Computed values

At the BLYP level, wolframite InNbO<sub>4</sub> shows a calculated band gap of 2.99 eV. Experiment gives MgF2 (P42/mnm) an optical gap of 11.8 eV (single crystal, approximate one-photon absorption edge). At the QSGW with the vertex level, rutile MgF2 (P42/mnm) (on the r2SCAN structure) shows a calculated band gap of 13.75 eV. Experiment gives SrS (Fm-3m) a band gap of 4.1 eV. At the revTPSS level, rock-salt SrS shows a calculated band gap of 2.55 eV. At the PBE+U level, lawrencite (FeCl2) (R-3m) shows a calculated band gap of 2.98 eV. In experiments on LiSrBO3 (P21/c), the optical gap is 5.81 eV (powder, Gd-doped phosphor study, sol-gel, diffuse reflectance). According to QSGW, LiSrBO<sub>3</sub> (P2<sub>1</sub>/c, #14) (with r2SCAN cell and atomic positions) has a calculated band gap of 9.22 eV. Measurements on Li2EuGeS4 (I-42m) find an optical gap of 2.54 eV (reported as an indirect gap, at an unstated temperature). According to HSE06+D3, Li<sub>2</sub>EuGeS<sub>4</sub> (I-42m, #121) has a calculated band gap of 2.00 eV. At the G0W0 from HSE06 level, In<sub>2</sub>BP<sub>3</sub>O<sub>12</sub> (P6<sub>3</sub>/m, #176) (with r2SCAN cell and atomic positions) shows a calculated band gap of 7.99 eV. Experiment gives CuGaS2 (I-42d) a band gap of 2.4 eV. According to B3LYP, chalcopyrite CuGaS<sub>2</sub> has a calculated band gap of 2.18 eV. In experiments on Cd3As2 (I41/acd), the optical gap is 0.08 eV (5 K, infrared reflectivity). According to DFT (PBE), Cd<sub>3</sub>As<sub>2</sub> (I4<sub>1</sub>/acd, #142) has a calculated band gap of 0.00 eV. According to G0W0 from r2SCAN, rhombohedral perovskite CsGeCl<sub>3</sub> (r2SCAN+rVV10 optimized structure) has a calculated band gap of 3.44 eV. In the lab, LaRhO3 (Pnma) shows a band gap of 1.6 eV (perovskite, approximate value). At the PBE0 level, LaRhO<sub>3</sub> (Pnma, #62) shows a calculated band gap of 2.91 eV. Experiment gives GaAs (F-43m) a band gap of 1.4 eV (cubic, 298 K). At the r2SCANh level, zinc-blende GaAs (F-43m) shows a calculated band gap of 1.49 eV. Measurements on Zn3P2S8 (P-4n2) find a band gap of 3.12 eV (optical). At the HSEsol level, Zn3P2S8 (P-4n2) shows a calculated band gap of 3.39 eV. At the LC-ωPBE level, K3B6O10Cl (R3m) (on the r2SCAN structure) shows a calculated band gap of 12.56 eV. In the lab, MoO3 (Pnma) shows a band gap of 3.0 eV (orthorhombic layered). At the an optimally tuned hybrid with spin-orbit coupling level, alpha-MoO3 (Pnma) (on the r2SCAN+rVV10 structure) shows a calculated band gap of 3.59 eV. Experimentally, As2S3 (P21/c) has a band gap of 2.5 eV (monoclinic). At the HISS level, orpiment (As<sub>2</sub>S<sub>3</sub>) (r2SCAN+rVV10 optimized structure) shows a calculated band gap of 3.12 eV.